Calculated properties

HSEsol run on m-HfO2 finished: heat of formation = -3.74 eV per atom; vs observed: formation enthalpy = -1145 kJ/mol, or -3.956 eV/atom (monoclinic)
PET-OMat (a learned potential that was trained on PBE), at its own relaxed structure and not DFT's run on Sb2O5 (C2/c) finished: heat of formation = -1.24 eV per atom; vs observed: formation enthalpy = -232 kcal/mol, or -1.44 eV/atom (298 K)
PBEsol run on AlB2-type MgB2 (P6/mmm) finished: heat of formation = -0.13 eV per atom; vs observed: formation enthalpy = -51.5 kJ/mol (calorimetry)
PBE run on Ho2Ba3P4S16 (Pbcn) finished: heat of formation = -1.19 eV per atom